| Compound | Space group | Functional | Result | experiment |
|---|---|---|---|---|
| Fe2CaSiP | I4mm, No. 107 | DFT (r2SCAN) | density of states within about 0.2 eV of the Fermi energy 0.732 states/eV per atom | - |
| CsCl-type PdLi | Pm-3m | DFT (r2SCAN) | volume 13.0 A^3/atom | volume = 13.19 Å³/atom (diffraction) |